r2SCAN predicts that HgSe2 in P3_121, trigonal has a calculated minimum direct energy gap of 1.40 eV. r2SCAN+rVV10 gives MgCd2Sb2 in P4_2/nmc, tetragonal a calculated VBM–CBM gap of 0.49 eV. r2SCAN+U gives Ni5Ti3O12 in R3, rhombohedral a B_0 of 202 GPa. r2SCANh gives sulvanite-type Cu3NbTe4 a static dielectric constant ε_0 of 8.5. In experiments on InS (Pnnm), the smallest direct gap is 2.58 eV (orthorhombic, single crystal, 10 K, optical absorption) and the density is 5.18 g/cm³. HSEsol predicts that orthorhombic InS has a calculated minimum direct energy gap of 2.48 eV, a density of 5.18 g/cm3 and an energy relative to the most stable decomposition products of -42 meV per atom. Boltzmann equation in r2SCAN gives YSF in P-6m2, hexagonal (temperature: 300, grain: 20) a κ_l,avg (300 K, phonon BTE, r2SCAN) of 7.39 W/m-K, a 300 K lattice thermal conductivity (LTC) in the lowest-κ direction from r2SCAN Boltzmann transport calculations of 7.26 W/m-K, a lattice thermal conductivity anisotropy ratio κ_max/κ_min at 300 K (BTE, r2SCAN) of 1.05, a mean relative phonon linewidth at 300 K (BTE, r2SCAN) of 2.00 %, an off-diagonal share of the lattice thermal conductivity at 300 K from r2SCAN Boltzmann transport of 2.00 % and a r²SCAN κ_l,avg at T = 300 K and grain size d = 20 nm of 3.7 W/m-K. HSE06 gives CaTa3ON5 in Iba2 a net magnetic moment μ of 0.00 Bohr magnetons per atom. r2SCAN gives Zr2O3 in P-4m2, tetragonal a net magnetic moment μ of 0.00 Bohr magnetons per atom. r2SCAN gives AgCdBeInTe4 in I-4, tetragonal a G-modulus of 18 GPa and a Young's modulus E of 48 GPa. r2SCAN+rVV10 gives Ga7Te10 in R32, rhombohedral a B_0 of 25 GPa. r2SCAN gives CoPt2 in Cmcm, orthorhombic a density of 17.64 g/cm3, an energy relative to the most stable decomposition products of 59 meV per atom, an E_coh of 5.46 eV per atom and an electronic density of states at the Fermi level N(E_F) of 0.84 per eV per atom. r2SCAN gives the (01-11) surface of Ba3Sn2SbO9 in P-3m1 a surface energy γ of 0.87 J m-2.